Computed values

TaNbCo6Al4 (I4/mmm), -1.5% biaxial strain in the (001) plane | MACE-MPA-0 (machine-learned potential) | V/N 12.4 A^3/atom
tetragonal Hf$_{3}$RuZn$_{2}$ (P4/mmm, tetragonal) | DFT-LDA | V/N 16.5 A^3/atom
PbSi3C3Sn (Pm), -2% biaxial strain in the (001) plane | DFT-LDA | V/N 14.8 A^3/atom
triclinic CsTlCu$_{2}$BrCl$_{3}$ (P1, triclinic) | GGA-PBEsol | V/N 30.9 A^3/atom
monoclinic MgSc$_{2}$HfN$_{4}$ (P2/m, monoclinic) | HISS+SOC | V/N 11.1 A^3/atom
rhombohedral HgZn$_{4}$STe$_{4}$ (R3m, rhombohedral), [1-100] axis strained uniaxially by +1% | Stillinger-Weber (force field) | V/N 27.4 A^3/atom
BaEu4Y (P4/mmm) | HSE06 hybrid DFT (remark: doubtful: it relaxed to a cell whose proportions differ from the given one's by over 8%) | V/N 50.0 A^3/atom
trigonal silver fulminate (AgNCO) (R-3, rhombohedral), pressurized to 4 GPa | r2SCAN meta-GGA | V/N 14.6 A^3/atom; vs observed: AgNCO (R-3) at ambient pressure: volume = 16.27 Å³/atom (diffraction)